DFT results

| crystal | space group | system | experimental value | method | remark | result |
|---|---|---|---|---|---|---|
| HfCr3N4 | Pm-3m | - | - | PBEsol | not the ground state | second-order elastic constant C44 140.6 GPa; highest spin moment of any atom 2.567 μ_B; VRH Poisson's ratio 0.230; longitudinal sound velocity v_l (polycrystalline) 7.562 km s⁻¹; aggregate shear-wave velocity V_S 4.480 km s⁻¹; Debye temperature from elastic constants 696.4 K |
| platinum(IV) sulfide | No. 164 | - | - | PBE+D3(BJ) | - | second-order elastic constant C44 48.25 GPa; VRH Poisson's ratio 0.185 |
| CdZn₃SeTe₃ | No. 156 | - | - | MACE-MPA-0 (machine-learned potential) | - | second-order elastic constant C44 15.30 GPa; VRH Poisson's ratio 0.319; longitudinal sound velocity v_l (polycrystalline) 3.573 km s⁻¹; aggregate shear-wave velocity V_S 1.841 km s⁻¹; Debye temperature from elastic constants 197.4 K |
| ordered GaP₀.₂As₀.₈ | No. 160 | - | - | GFN1-xTB (tight binding) | - | second-order elastic constant C44 27.92 GPa; VRH Poisson's ratio 0.274; estimated Vickers hardness (empirical correlation) 4.727 GPa; longitudinal sound velocity v_l (polycrystalline) 4.595 km s⁻¹; aggregate shear-wave velocity V_S 2.564 km s⁻¹; Debye temperature from elastic constants 295.9 K |
| CaOsO₂S | No. 123 | - | - | MACE-MPA-0 (machine-learned potential) | doubtful: it relaxed to a cell whose proportions differ from the given one's by over 8% | second-order elastic constant C44 24.19 GPa; VRH Poisson's ratio 0.347; longitudinal sound velocity v_l (polycrystalline) 5.696 km s⁻¹; aggregate shear-wave velocity V_S 2.754 km s⁻¹; Debye temperature from elastic constants 374.9 K |
| Mg7S5Se2 | I-4m2 | - | - | SevenNet-l3i5+D3(BJ) (machine-learned potential) | - | second-order elastic constant C44 23.25 GPa; VRH Poisson's ratio 0.366; longitudinal sound velocity v_l (polycrystalline) 5.650 km s⁻¹; aggregate shear-wave velocity V_S 2.596 km s⁻¹; Debye temperature from elastic constants 305.0 K |
| Rb₅PBr₂ | No. 123 | - | - | PET-MAD-S 1.6+D3(BJ) (machine-learned potential) | - | second-order elastic constant C44 6.39 GPa |
| rhombohedral neodymium aluminate | - | - | - | PET-OMat-S (machine-learned potential) | - | second-order elastic constant C44 112.8 GPa; VRH Poisson's ratio 0.237; longitudinal sound velocity v_l (polycrystalline) 7.172 km s⁻¹; aggregate shear-wave velocity V_S 4.211 km s⁻¹; Debye temperature from elastic constants 627.6 K |
| Cs₂AgCrCl₆ | No. 164 | - | - | PET-OMat-S (machine-learned potential) | - | second-order elastic constant C44 1.14 GPa |
| Hf₂NbC₃ | No. 164 | - | - | SevenNet-0 (machine-learned potential) | - | second-order elastic constant C44 182.3 GPa; VRH Poisson's ratio 0.272; longitudinal sound velocity v_l (polycrystalline) 6.451 km s⁻¹; aggregate shear-wave velocity V_S 3.610 km s⁻¹; Debye temperature from elastic constants 520.3 K |
| NbMoN₂ | No. 164 | - | - | MACE-MPA-0 (machine-learned potential) | - | second-order elastic constant C44 151.2 GPa; VRH Poisson's ratio 0.301; longitudinal sound velocity v_l (polycrystalline) 8.482 km s⁻¹; aggregate shear-wave velocity V_S 4.526 km s⁻¹; Debye temperature from elastic constants 688.3 K |
| Sc₂GaAlO₆ | No. 187 | - | - | SevenNet-l3i5 (machine-learned potential) | - | second-order elastic constant C44 112.6 GPa |
| ScSi₂NbO₈ | No. 119 | - | - | MACE-MPA-0 (machine-learned potential) | - | second-order elastic constant C44 78.53 GPa; VRH Poisson's ratio 0.310; longitudinal sound velocity v_l (polycrystalline) 8.743 km s⁻¹; aggregate shear-wave velocity V_S 4.587 km s⁻¹; Debye temperature from elastic constants 690.2 K |
| HfZr2N3 | P-3m1 | - | - | PET-OMat-S (machine-learned potential) | - | second-order elastic constant C44 113.8 GPa; VRH Poisson's ratio 0.249; longitudinal sound velocity v_l (polycrystalline) 6.743 km s⁻¹; aggregate shear-wave velocity V_S 3.898 km s⁻¹; Debye temperature from elastic constants 562.6 K |
| aluminum nitride | - | P = 10 GPa | AlN (wurtzite, P63mc) at ambient pressure: C44 = 125 GPa (298 K) | MEAM (force field) | - | second-order elastic constant C44 71.31 GPa |
| ordered GaP₀.₈Sb₀.₂ | No. 82 | - | - | GFN1-xTB (tight binding) | - | second-order elastic constant C44 44.96 GPa; VRH Poisson's ratio 0.277; estimated Vickers hardness (empirical correlation) 5.281 GPa; longitudinal sound velocity v_l (polycrystalline) 5.203 km s⁻¹; aggregate shear-wave velocity V_S 2.889 km s⁻¹; Debye temperature from elastic constants 334.2 K |
| B₂NP | No. 187 | - | - | rev-vdW-DF2 | - | second-order elastic constant C44 8.95 GPa; VRH Poisson's ratio 0.293 |
| Th₂SbO₂I | No. 99 | lattice fixed to that of Th₂AsO₂I | - | r2SCAN | - | second-order elastic constant C44 44.58 GPa; VRH Poisson's ratio 0.143; longitudinal sound velocity v_l (polycrystalline) 2.962 km s⁻¹; aggregate shear-wave velocity V_S 1.911 km s⁻¹; Debye temperature from elastic constants 219.9 K |
| Ga3P2As | P3m1 | - | - | PET-OMAD-S (machine-learned potential) | - | second-order elastic constant C44 37.65 GPa; VRH Poisson's ratio 0.258; estimated Vickers hardness (empirical correlation) 6.389 GPa; longitudinal sound velocity v_l (polycrystalline) 5.325 km s⁻¹; aggregate shear-wave velocity V_S 3.042 km s⁻¹; Debye temperature from elastic constants 365.1 K |
| Ga₂AlP₃ | No. 119 | - | - | GFN1-xTB (tight binding) | - | second-order elastic constant C44 48.47 GPa; VRH Poisson's ratio 0.269; estimated Vickers hardness (empirical correlation) 5.721 GPa; longitudinal sound velocity v_l (polycrystalline) 6.074 km s⁻¹; aggregate shear-wave velocity V_S 3.416 km s⁻¹; Debye temperature from elastic constants 403.2 K |
| tungsten phosphide | No. 187 | - | WP (Pnma): Debye temperature = 472 K (single crystal, calorimetric, low-temperature specific heat) | PET-OMat-S (machine-learned potential) | - | second-order elastic constant C44 170.5 GPa; VRH Poisson's ratio 0.241; longitudinal sound velocity v_l (polycrystalline) 5.907 km s⁻¹; aggregate shear-wave velocity V_S 3.451 km s⁻¹; Debye temperature from elastic constants 466.2 K |
| Mg3ZnSi2O8 | R-3m | - | - | rigid-ion Morse (force field) | - | second-order elastic constant C44 95.85 GPa; VRH Poisson's ratio 0.271; longitudinal sound velocity v_l (polycrystalline) 8.957 km s⁻¹; aggregate shear-wave velocity V_S 5.024 km s⁻¹; Debye temperature from elastic constants 783.2 K |
| W | Im-3m | - | C44 = 151.4 GPa (single crystal), Poisson's ratio = 0.28 (polycrystal, 295 K), longitudinal speed of sound = 5.319 km/s, transverse speed of sound = 2.909 km/s (cubic, 0 K), Debye temperature = 310 K (approximate value) | LDA | - | second-order elastic constant C44 156.6 GPa; VRH Poisson's ratio 0.295; longitudinal sound velocity v_l (polycrystalline) 5.354 km s⁻¹; aggregate shear-wave velocity V_S 2.885 km s⁻¹; Debye temperature from elastic constants 385.4 K |
| Pb6SnS7 | R-3 | - | - | PET-OMAD-S (machine-learned potential) | - | second-order elastic constant C44 46.00 GPa; VRH Poisson's ratio 0.294; longitudinal sound velocity v_l (polycrystalline) 3.433 km s⁻¹; aggregate shear-wave velocity V_S 1.853 km s⁻¹; Debye temperature from elastic constants 209.4 K |
| LiZn₃SbO₆ | No. 167 | - | - | MACE-MPA-0 (machine-learned potential) | - | second-order elastic constant C44 48.51 GPa |
| Al2TeSe | R3m | - | - | MACE-MPA-0+D3(BJ) (machine-learned potential) | - | second-order elastic constant C44 11.93 GPa; VRH Poisson's ratio 0.268 |
| GeNb₂O₆ | No. 146 | - | - | MACE-MPA-0 (machine-learned potential) | - | second-order elastic constant C44 27.48 GPa; VRH Poisson's ratio 0.247; longitudinal sound velocity v_l (polycrystalline) 4.580 km s⁻¹; aggregate shear-wave velocity V_S 2.655 km s⁻¹; Debye temperature from elastic constants 363.2 K |
| Pt | Fm-3m | - | C44 = 76.5 GPa (fcc) | SCAN | - | second-order elastic constant C44 40.07 GPa |
| RuNiAl2 | P4/mmm | - | - | PET-OMat-S (machine-learned potential) | - | second-order elastic constant C44 104.9 GPa |
| ordered Hg₀.₅Zn₀.₅Se | No. 156 | - | - | Stillinger-Weber (force field) | - | second-order elastic constant C44 17.41 GPa; VRH Poisson's ratio 0.331; longitudinal sound velocity v_l (polycrystalline) 3.573 km s⁻¹; aggregate shear-wave velocity V_S 1.797 km s⁻¹; Debye temperature from elastic constants 204.4 K |
| indium(III) nitride | - | - | Vickers hardness = 11.2 GPa, Debye temperature = 660 K (298 K); InN (P63mc): C44 = 55 GPa (film, grazing-incidence inelastic x-ray scattering) | PBE+SOC | - | second-order elastic constant C44 41.67 GPa; VRH Poisson's ratio 0.312; estimated Vickers hardness (empirical correlation) 7.133 GPa; longitudinal sound velocity v_l (polycrystalline) 5.156 km s⁻¹; aggregate shear-wave velocity V_S 2.697 km s⁻¹; Debye temperature from elastic constants 353.1 K |
| InGa3S4 | P3m1 | - | - | PET-OMat-S+D3(BJ) (machine-learned potential) | - | second-order elastic constant C44 11.17 GPa; VRH Poisson's ratio 0.240 |